{"compound": "PbAu2F8", "space_group": "I4/m, #87", "method": "HSE06 hybrid DFT", "theoretical band gap [eV]": 3.77}
{"compound": "Ruddlesden–Popper Cs2SnI2Cl2", "method": "HSEsol", "theoretical band gap [eV]": 1.90, "measured": "optical gap 2.62 eV"}
{"compound": "AgTaF9", "space_group": "P1, #1", "method": "r2SCAN+rVV10", "theoretical band gap [eV]": 1.22}
{"compound": "YZrO2N", "space_group": "Pnma, #62", "method": "HSE06 hybrid DFT", "theoretical band gap [eV]": 3.21}